DFT results

At the r2SCAN meta-GGA level, Ti8Ir2Ga [C2/m] shows a V/N of 16 Å3/atom.

Measurements on InBi (P4/nmm) find a volume of 29.88 Å³/atom (diffraction). At the PET-OMat-S (machine-learned potential) level, InBi [Pmmn, #59] shows a V/N of 30 Å3/atom.